Cd4YPO4 (P4/mmm), +1.6% biaxial strain in the (001) plane / DFT (PBE) (remark: doubtful: the k-mesh, or the interpolation on it, may be too coarse) / D(E_F): 0.013 states/eV per atom
Pb3VO4F (I4/mcm) / r2SCAN meta-GGA / net magnetic moment μ: 0.0 μB/atom
K2Sn2AsSb (P3m1) / DFT (PBE) / unit cell dimension a: 4.330 Å / c-axis length: 13.05 Å / D_calc: 4.013 g/cm3 / mean NN distance: 3.060 Å / minimum first-shell coordination distance d_min of Sn: 2.811 Å / longest Sn bond length in the first coordination shell: 2.904 Å
TiBi2ZnO6 (Amm2) / HSE06 hybrid DFT / calculated direct band gap: 4.267 eV
LuYLa2O6 (Pm) / HSE06 hybrid DFT / calculated VBM–CBM gap: 5.5 eV
ordered Mg0.75Hg0.25O (Cmmm), -1.5% biaxial strain in the (100) plane / DFT (PBE) (remark: without LO-TO splitting) / highest Γ-point phonon frequency: 563 1/cm
HfZr2O6 (I4/mmm) / DFT (PBEsol) / elastic stiffness c33: 564.1 GPa / elastic stiffness c44: 69.41 GPa
MnS (R-3m) / CHGNet 0.3.0 (machine-learned potential) / mean atomic volume: 17 Å³/atom; vs expt.: MnS (F-43m): volume = 21.95 Å³/atom (diffraction)
Mo3W4N7 (P3m1) / PET-OMat-S (machine-learned potential) / bulk modulus K: 352 GPa
SnVSe4, 2D slab, -1% uniaxial strain in its plane, at right angles to a shortest lattice vector / DFT (PBE) / E_vac − E_F: 5.3 eV
AgLiO (I4/mmm) / r²SCAN+D3(BJ)-ATM / formation enthalpy: -1.1 eV atom⁻¹
Ni3Cu3Sn2 (Pmm2) / DFT-LDA (remark: doubtful: it includes the strain energy of another functional's geometry) / formation enthalpy: -0.1 eV atom⁻¹
Rh6B2Sn5 (P-62m), -0.8% uniaxial strain along [11-20] / SevenNet-l3i5 (machine-learned potential) / strain energy per atom: 0.356 meV atom⁻¹ / axial stress under uniaxial loading (tensile positive): -0.858 GPa
GaInPSb (Pmm2), +0.8% biaxial strain in the (010) plane / DFT (PBEsol) / calculated VBM–CBM gap: 0.0 eV
rock-salt SrSe / DFT-LDA / calculated VBM–CBM gap: 1.9 eV; vs expt.: band gap = 3.81 eV (NaCl structure, 2 K, indirect, X-Gamma)
LiCuCl2 (P4/mmm) / optB88-vdW / CBM effective mass: 0.35 mₑ
NbTaK2O6 (R3m) / rev-vdW-DF2 / CBM effective mass: 0.49 mₑ
α-MnTe, -4.5% uniaxial strain along [0001] / DFT (PBE) / mean lateral strain ε_lat: 1.407 %
Cs2SeBr6 (Fm-3m), -2.4% uniaxial strain along [111] / DFT (PBEsol) / calculated direct band gap: 1.974 eV
PbSi3C4 (Cm) / DFT (PBEsol) / harmonic mean of the directional hole effective masses: 0.611 mₑ
GaAlN2 (P3m1), P3m1 order with 12% unlike pairs / optB86b-vdW (remark: doubtful: it includes the strain energy of another functional's geometry) / energy measured from that of the P3m1 ordering with an unlike-pair fraction of 25%: -0.791 meV atom⁻¹
antiperovskite Ca3PbO (Pm-3m) / r2SCAN meta-GGA / lowest Γ-point phonon frequency excluding acoustic modes (imaginary reported as negative): 98.23 1/cm
TiSi (Cmmm), -1.5% biaxial strain in the (001) plane / r2SCAN meta-GGA / lowest Γ-point phonon frequency excluding acoustic modes (imaginary reported as negative): 152.1 1/cm
Ti2Ta4C3N3 (P-62m) / DFT (PBEsol) / density of electronic states g(E) within roughly 0.4 eV on either side of the Fermi level: 0.687 states/eV per atom